Calculated properties

Formula & Symmetry & System & Functional & Remark & Result & experiment \\
\hline
Zr2TeSe6 & C2/m & - & MACE-MPA-0 (machine-learned potential) & - & cell volume per atom 29 Å³ per atom & - \\
IrRhIn2 & Pmmm, no. 47 & - & r²SCAN & - & ΔEf -0.3 eV/atom & - \\
Bi4Te3O4 & Amm2, no. 38 & - & LAK & doubtful: it includes the strain energy of another functional's geometry & ΔEf -0.7 eV/atom & - \\
Al4Se5S & P1, no. 1 & - & GGA-PBEsol & - & cell volume per atom 24 Å³ per atom & - \\
marcasite-type RuAs2 & Pnnm, no. 58 & +2% uniaxial deformation along [001] & GGA-PBEsol & - & strain energy Es 4.632 meV/atom; uniaxial stress σ (positive in tension) 4.477 GPa & - \\
palmierite-type Ba3Nb2O8 & - & (0001)-plane biaxial strain: -2.4% & r²SCAN & - & a-axis lattice constant 5.916 angstrom; lattice parameter c 21.72 angstrom; calculated density 5.491 g/cm³; mean nearest-neighbour (NN) spacing 2.031 angstrom; distance from niobium to the closest atom in its first coordination shell 1.844 angstrom; first-shell Nb bond distance (max.) 1.845 angstrom & unstrained Ba3Nb2O8 (R-3m): a = 6.048, c = 21.289 Å (diffraction) \\
Sr2ScTaO6 & R-3, no. 148 & - & GGA-PBEsol & doubtful & directional harmonic mean hole mass ⟨1/mh*⟩⁻¹ 3.712 mₑ & - \\
Ba2Zn3 & C2/m & - & r²SCAN & - & DOS within ~0.4 eV of EF 0.661 states/eV per atom & - \\